| compound | space group | system | method | remark | result | experiment |
|---|---|---|---|---|---|---|
| PbSc2RuO6 (lead scandium ruthenium oxide) | No. 146 | biaxially strained by -1% in the (0001) plane | r2SCAN+rVV10 | - | electronic DOS in a window of about ±0.2 eV centered on the Fermi energy 0.171 states/eV per atom; degree of spin polarisation around EF -100 %; highest spin magnetic moment among all atomic sites 1.258 μB; energy difference ΔE with respect to the unstrained lattice 2.160 meV per atom; mean in-plane normal stress in the tension-positive convention -2.621 GPa | - |
| Al7PSb6 | No. 119 | - | HSE06 hybrid DFT | - | calculated smallest direct gap 1.455 eV; hole effective mass (harmonic mean over directions) 0.224 m_0 | - |
| Pt3Te5Se | No. 146 | - | BEEF-vdW | - | mean atomic volume 26.2 Å³ per atom | - |
| cubic double perovskite TaAlSr2O6 | - | - | DFT-LDA | - | E_form -3.48 eV per atom | - |
| HfRu2Sn intermetallic | No. 225 | at the lattice parameters of TiRu2Sn | LDA (VWN) | - | electronic DOS in a window of about ±0.2 eV centered on the Fermi energy 0.102 states/eV per atom | - |
| CsFrAt2 | No. 123 | biaxially strained by -0.8% in the (001) plane | DFT (PBEsol) | - | total (electronic + ionic) dielectric constant 8.0 | - |
| LaSc2Mg3 intermetallic | No. 123 | - | HSE06 hybrid DFT | - | mean atomic volume 25.9 Å³ per atom | - |
| CaTa2O6 (calcium tantalum oxide) | No. 123 | - | SevenNet-l3i5 (machine-learned potential) | - | polycrystalline shear modulus in the Voigt-Reuss-Hill approximation 87.22 GPa; E_VRH 227.9 GPa; elastic stiffness c11 409.2 GPa; elastic stiffness c12 53.95 GPa; elastic stiffness c13 105.1 GPa; elastic stiffness c33 423.0 GPa | - |
| 2H-ZnSe | - | - | r2SCAN+D4 | - | calculated Eg 1.97 eV | band gap 2.8 eV (wurtzite) |
| ZnCu2GeTeS3 | No. 8 | - | HSE06 hybrid DFT | - | enthalpy of mixing ΔH_mix from the I-42m end members Cu2ZnGeTe4 and Cu2ZnGeS4 35.63 meV per atom | - |
| SrSc2HfO6 (strontium scandium hafnium oxide) | No. 146 | - | MACE-MPA-0 (machine-learned potential) | - | mean atomic volume 13.2 Å³ per atom | - |
| Al5N2P2As | No. 160 | - | MACE-MPA-0 (machine-learned potential) | without LO-TO splitting | highest-frequency Γ mode without LO–TO splitting 707 cm⁻¹ | - |
| KTlS2 (potassium thallium sulfide) | No. 140 | - | optB88-vdW | - | E_form -0.78 eV per atom | - |
| TlKH2I4 | No. 97 | - | PET-MAD-S 1.6 (machine-learned potential) | - | elastic stiffness c44 4.22 GPa; ν_VRH 0.290; polycrystalline longitudinal sound velocity 2.127 km/s; transverse wave speed cT in a polycrystalline solid 1.156 km/s; Debye temperature from elastic constants 118.7 K | - |
| CuPt2Zn intermetallic | No. 119 | - | HSE06 hybrid DFT | - | calculated Eg 0.00 eV | - |
| LiYNiSi (lithium yttrium nickel silicide) | No. 216 | at the lattice parameters of LiYPdSi | MACE-MPA-0 (machine-learned potential) | without LO-TO splitting | highest-frequency Γ mode without LO–TO splitting 396 cm⁻¹ | - |
| TiAg intermetallic | No. 51 | - | PBEsol+DMFT | - | largest persistent d-electron local moment in the paramagnet 0.668 μB; max. instantaneous d moment 1.796 μB; quasiparticle mass enhancement 1.644 | - |
| Zr2As | I4/mmm | +2% uniaxial strain along [001] | LAK | - | electronic DOS in a window of about ±0.2 eV centered on the Fermi energy 0.540 states/eV per atom | - |
| MoPd4 intermetallic | No. 166 | - | r2SCAN meta-GGA | - | mean atomic volume 15.0 Å³ per atom | - |
| GaAl2P3 | I-4m2 | -1.2% uniaxial strain along [001] | r2SCAN meta-GGA | - | average Poisson strain 0.391 % | - |
| AlB3N4 | No. 215 | +3% strain applied along the [111] axis | GFN1-xTB (tight binding) | - | energy difference ΔE with respect to the unstrained lattice 9.836 meV per atom; σ_uniaxial (tensile > 0) 14.20 GPa | - |
| Sc2OS | No. 166 | - | SevenNet-l3i5 (machine-learned potential) | - | polycrystalline shear modulus in the Voigt-Reuss-Hill approximation 72.66 GPa; E_VRH 181.4 GPa; elastic stiffness c11 197.7 GPa; elastic stiffness c12 57.44 GPa; elastic stiffness c13 88.52 GPa; elastic stiffness c33 227.6 GPa | - |
| BaMgC2O6 | R-3 | - | HSE06 hybrid DFT | - | calculated Eg 6.41 eV | - |
| AuRhPt2Ba2B4 | No. 21 | - | PET-OMat-S (machine-learned potential) | - | polycrystalline shear modulus in the Voigt-Reuss-Hill approximation 42.19 GPa; E_VRH 109.3 GPa; ν_VRH 0.295; polycrystalline longitudinal sound velocity 4.000 km/s; transverse wave speed cT in a polycrystalline solid 2.156 km/s; Debye temperature from elastic constants 271.2 K | - |
| cubic perovskite SrFeO3 | Pm-3m | +4.5% uniaxial strain along [001] | HSE06 hybrid DFT | without LO-TO splitting | highest-frequency Γ mode without LO–TO splitting 544 cm⁻¹ | unstrained SrFeO3 (cubic perovskite, Pm-3m): highest zone-centre phonon 559 cm⁻¹ (300 K, far-infrared ellipsometry) |
| InGa4As5 (indium gallium arsenide) | No. 119 | - | r2SCAN meta-GGA | - | mean atomic volume 23.8 Å³ per atom | - |
| Rb4HClBr2 | P2/m | - | DD-r2SCANH | - | calculated smallest direct gap 6.645 eV | - |
| LaAu2AgGa2 intermetallic | No. 164 | - | DFT (PBEsol) | - | electronic DOS in a window of about ±0.2 eV centered on the Fermi energy 0.527 states/eV per atom; polycrystalline shear modulus in the Voigt-Reuss-Hill approximation 33.49 GPa; E_VRH 90.37 GPa; elastic stiffness c11 173.9 GPa; elastic stiffness c12 97.63 GPa; elastic stiffness c13 68.23 GPa | - |
| In2TeS4 | No. 12 | biaxially strained by -2.25% in the (001) plane | r2SCAN+D3(BJ) | without LO-TO splitting | highest-frequency Γ mode without LO–TO splitting 358 cm⁻¹ | - |
| IrLaGeN | No. 129 | - | DFT (PBEsol) | - | lowest zone-centre optic mode frequency (negative when imaginary) 77.01 cm⁻¹ | - |
| W5Mo4 intermetallic | No. 139 | biaxially strained by -1% in the (100) plane | PET-OMAD-S (machine-learned potential) | - | mean atomic volume 15.4 Å³ per atom | - |
| CdCN2 | No. 122 | biaxially strained by +1.5% in the (100) plane | r2SCAN meta-GGA | without LO-TO splitting | highest-frequency Γ mode without LO–TO splitting 2070 cm⁻¹ | - |